formula & symmetry & experiment & theory & mean atomic volume [Å³ per atom] \\
\hline
YInO3 & P63/mmc & YInO3 (P63cm): volume = 13.86 Å³/atom (diffraction) & GGA-PBE & 14 \\
CaHfF6 & Fm-3m & - & r²SCAN & 19 \\
rhombohedral ordered Sc₀.₅Al₀.₅N & R3̄m & - & r2SCANh & 10 \\
CaFe2O4-type BaGd₂O₄ & - & - & HSE & 16 \\
CsLi5Te2Cl2 & C222 & - & GGA-PBE & 26 \\
Ba4CuRuO8 & C2/m & - & r²SCAN & 15 \\
AuCrF6 & P-1 & - & r2SCAN+U & 13 \\
monoclinic C₂Ti₂V & C2/c & - & r²SCAN & 11 \\